2H-silicon carbide, +2% isotropic strain within the (0001) plane; GGA-PBE; lowest zone-center optical phonon frequency (negative if imaginary): 257.4 1/cm; mean clamped-ion dielectric constant: 7.149 [observed: unstrained SiC (P63mc): electronic permittivity 6.84 (along c, long-wavelength limit of Cauchy fit to measured indices)]
Fe1 O2 Zn1 [C2/m]; GGA-PBE (remark: not the ground state); computed energy gap: 0.00 eV
Ir1 O8 Ru3 [C2/m]; GFN1-xTB (tight binding); cell volume per atom: 10.8 Å^3/atom
Al2 Mo1 [Fm-3m]; GGA-PBE; cell volume per atom: 18.8 Å^3/atom
NaCl-type lanthanum arsenide; r²SCAN; GH: 43.85 GPa; Hill Young's modulus EH: 108.8 GPa; C11: 158.3 GPa; C12: 25.62 GPa; C44: 33.03 GPa
rubidium bromide [Pm-3m], -2% isotropic strain within the (001) plane; HSE06@PBE; computed direct band gap: 5.861 eV [observed: unstrained RbBr (rocksalt, Fm-3m): band gap 7.4 eV]
La1 Na1 O6 Zr2 [Pmm2]; GGA-PBE (remark: doubtful); mh* (harmonic average over directions): 1.855 m_e
CsCl-type TiRh; GGA-PBE; electronic density of states near the Fermi level (within about 0.2 eV): 1.435 states/eV per atom; mean Fermi velocity ⟨vF⟩: 3.387 10⁵ m/s